Computed values

monoclinic SnSi₇C₈ (space group Pm) / PBEsol / theoretical bandgap: 1.45 eV
α-germanium(II) selenide (space group Pnma), -2.4% biaxial strain in the (100) plane / WC (remark: doubtful: the gap is so narrow that the bands may be crossed or inverted) / theoretical bandgap: 0.10 eV; vs measured: unstrained GeSe (Pnma): band gap 1.2 eV (optical)
monoclinic Sr₄LaMn₅O₁₅ (space group C2/m) / PBE+U / E_f: -2.59 eV atom⁻¹
AuSiAs (space group F-43m) / PBEsol (remark: without LO-TO splitting) / top zone-centre optical mode: 179 1/cm
monoclinic BiSbSeTe₂ (space group C2/m), +1.6% biaxial strain in the (100) plane, other dimensions held / PET-OMAD-S+D3(BJ) (machine-learned potential) / total energy per atom referenced to zero strain: 4.256 meV per atom / average in-plane stress (tensile positive): 1.440 GPa
tetragonal WNbCo₆ (space group P4/mmm), +3.6% biaxial strain in the (001) plane / r2SCAN / theoretical bandgap: 0.00 eV
monoclinic Zr₂TiNiSi₄ (space group Pm), -3% uniaxial strain along [010], other dimensions held / PET-OMat-S (machine-learned potential) / total energy per atom referenced to zero strain: 10.64 meV per atom / uniaxial stress (+ tensile, − compressive): -7.643 GPa
hexagonal TaNb₂CN₂ (space group P6̄m2) / WC / D(E) averaged from about 0.2 eV below to about 0.2 eV above EF: 0.405 states/eV per atom
rhombohedral Bi₂Te₂S (space group R3̄m), +3.6% biaxial strain in the (0001) plane / PET-OMAD-S+D3(BJ) (machine-learned potential) / cell volume per atom: 29.4 A^3/atom; vs measured: unstrained Bi2Te2S (R-3m): volume 32.29 Å³/atom (diffraction)
rhombohedral HfSi₅N₈ (space group R3̄m) / PET-OMat-S (machine-learned potential) / Voigt–Reuss–Hill shear modulus: 192.8 GPa / polycrystalline Young's modulus (Hill): 459.5 GPa / elastic stiffness constant C11: 555.8 GPa / elastic stiffness constant C12: 114.5 GPa / elastic stiffness constant C13: 105.3 GPa / elastic stiffness constant C33: 477.0 GPa
orthorhombic chromic anhydride (CrO₃) (space group Ama2), +1.6% biaxial strain in the (010) plane / PBE+D3(BJ) / first-shell Cr bond distance (max.): 1.761 Å / relative change in the (010) interplanar spacing: -1.654 %
vacancy-ordered double perovskite cesium hexaiodotellurate(IV), -1% uniaxial strain along [111] / PBEsol / total energy per atom referenced to zero strain: 0.277 meV per atom / uniaxial stress (+ tensile, − compressive): -0.197 GPa
hexagonal MoSSe (space group P6₃mc), +2.25% biaxial strain in the (0001) plane, other dimensions held / PBE+D3(BJ) / lowest zone-center optical phonon frequency (negative if imaginary): 28.85 1/cm
monoclinic TaWSSe₃ (space group Pm) / PBE+D3(BJ) / cell volume per atom: 20.0 A^3/atom
rhombohedral BaTiO3 (space group R3m), -0.8% biaxial strain in the (10-10) plane / HSE06 / theoretical minimum direct band gap: 4.398 eV; vs measured: unstrained BaTiO3 (tetragonal, P4mm): smallest direct gap 3.13 eV (single crystal, 298 K, from k^2 extrapolation, optical absorption edge)
Sn2GeSiO8 (space group Cmm2) / PBEsol (remark: without LO-TO splitting) / top zone-centre optical mode: 811 1/cm
tetragonal InAl₂ (space group I4/mmm) / PET-OMAD-S (machine-learned potential) / cell volume per atom: 19.4 A^3/atom
trigonal GeSi₂ (space group P3m1), +1% uniaxial strain along [0001] / HSE06@PBE / theoretical bandgap: 1.08 eV
trigonal In₄GaAlAs₆ (space group P3m1) / HSE03 / theoretical bandgap: 0.41 eV
monoclinic MoCrBi₄ (space group C2), +1% uniaxial strain along [001] / PBEsol / first-shell Mo bond distance (max.): 2.821 Å / mean lateral strain ε_lat: -0.313 %
tetragonal K₄SrSe₂I₂ (space group P4/mmm) / WC / theoretical minimum direct band gap: 1.856 eV
orthorhombic PtRu₆CuAl₈ (space group Pmmm) / LDA / calculated density: 8.595 g/cm^3 / average nearest-neighbor distance: 2.535 Å / a-axis lattice constant: 3.001 Å / b-axis length: 5.965 Å / c: 11.66 Å / average Ru-site bond length (8 nearest neighbors): 2.553 Å
Au5Pd3Sn8 (space group P-3m1), +1.5% biaxial strain in the (0001) plane / r2SCAN / D(E) averaged from about 0.4 eV below to about 0.4 eV above EF: 0.382 states/eV per atom / total energy per atom referenced to zero strain: 4.237 meV per atom / average in-plane stress (tensile positive): 2.027 GPa
tetragonal Be₅S₄Se (space group I4̄m2) / HSE06 / theoretical bandgap: 3.75 eV
tetragonal Fe₃Co₂ (space group I4/mmm), +0.75% biaxial strain in the (001) plane / PET-OMat-S (machine-learned potential) / total energy per atom referenced to zero strain: 0.967 meV per atom / average in-plane stress (tensile positive): 1.797 GPa
trigonal In₃AlSb₄ (space group P3m1) / PBE+D3 / cell volume per atom: 33.8 A^3/atom
trigonal RhCo₄Ni (space group P3m1), +0.75% uniaxial strain along [1-100] / BLYP / magnetic moment: 1.29 Bohr magnetons per atom
3C-SiC (space group F-43m) / PBE+D3(BJ) / average ε∞: 6.983 / direction-averaged n(0): 2.643 / linear birefringence (e-ray index minus o-ray index): 0.000; vs measured: electronic permittivity 6.52, refractive index 2.7104 (β, at 467 nm); SiC (phase not stated): size of the birefringence 0.043 (visible)
1T-hafnium(IV) sulfide / PBE+D3(BJ) / elastic stiffness constant C33: 44.48 GPa / elastic stiffness constant C44: 12.54 GPa
orthorhombic lead metastannate (PbSnO₃) (space group Amm2), -3% uniaxial strain along [001], other dimensions held / MACE-MPA-0 (machine-learned potential) / total energy per atom referenced to zero strain: 7.644 meV per atom / uniaxial stress (+ tensile, − compressive): -5.970 GPa
trigonal In₄TeSeS₂ (space group P3m1), P3m1 order with 12% unlike pairs / LDA (remark: doubtful: it includes the strain energy of another functional's geometry) / E − E(P3m1 order, 25% unlike pairs): -0.641 meV per atom
tetragonal HfWO₄ (space group P4/mmm) / PBE / cell volume per atom: 10.6 A^3/atom